Simulation summary

NbNi2Si2 [No. 139] | DFT (r2SCAN) | atomic volume: 12.8 Å3/atom
Co4NbV3 [No. 139] | SevenNet-0 (machine-learned potential) | atomic volume: 12.4 Å3/atom
RhCu [No. 129] | MS0 | atomic volume: 12.5 Å3/atom
NaLi2AuI4 [No. 121] | DFT (LDA) | atomic volume: 33.0 Å3/atom
Y4BNS2 [No. 10] | rev-vdW-DF2 | atomic volume: 18.8 Å3/atom
In2Al4AsP3Sb2 [C2] | DFT-PBEsol | atomic volume: 25.0 Å3/atom
Cu2TeI6 [No. 148] | r²SCAN+rVV10+SOC | atomic volume: 35.0 Å3/atom
La4N3 [No. 221] | SCAN+rVV10 | atomic volume: 20.6 Å3/atom
K2NaBi [No. 194], -3% biaxial strain in the (0001) plane | MACE-MPA-0 (machine-learned potential) | atomic volume: 39.3 Å3/atom
Pb3PtS7Te [No. 160] | hybrid DFT (HSE06) | atomic volume: 27.1 Å3/atom
TaW2Mo [No. 71], at 8 GPa | DFT-PBEsol | atomic volume: 15.6 Å3/atom
La3Te2S [C2/m] | r²SCAN+rVV10 | atomic volume: 30.7 Å3/atom
MgTa2C [P63/mmc] | revTPSS | atomic volume: 15.5 Å3/atom
wurtzite BP | DFT-PBEsol | atomic volume: 11.5 Å3/atom [experimental value: BP (F-43m): volume = 11.77 Å³/atom (diffraction)]
Sc2ZnGeN4 [I-4] | DFT (r2SCAN) | atomic volume: 12.8 Å3/atom
MnCo2Sn [No. 225] | DFT (LDA) | atomic volume: 12.5 Å3/atom [experimental value: volume = 13.57 Å³/atom (diffraction)]
TaNbMo2 [C2/m] | SevenNet-0 (machine-learned potential) | atomic volume: 17.0 Å3/atom
BaCuP [P63/mmc] | vdW-DF3-opt2 | atomic volume: 23.0 Å3/atom
Ta2MnFeRu4 [No. 139] | DFT-PBEsol | atomic volume: 14.2 Å3/atom
Cs2LuAgBr6 [Fm-3m] | DFT-PBEsol | atomic volume: 33.4 Å3/atom
AgGe2SiP4 [No. 42] | DFT-PBEsol | atomic volume: 20.0 Å3/atom
Zr3S3Se2Te [Cm], +0.75% biaxial strain in the (001) plane | rVV10 | atomic volume: 26.1 Å3/atom
TiNiGe [Pnma], -1.5% biaxial strain in the (001) plane | r²SCAN+rVV10 | atomic volume: 13.3 Å3/atom
ZrRuAuZn [No. 47] | DFT (r2SCAN) | atomic volume: 16.3 Å3/atom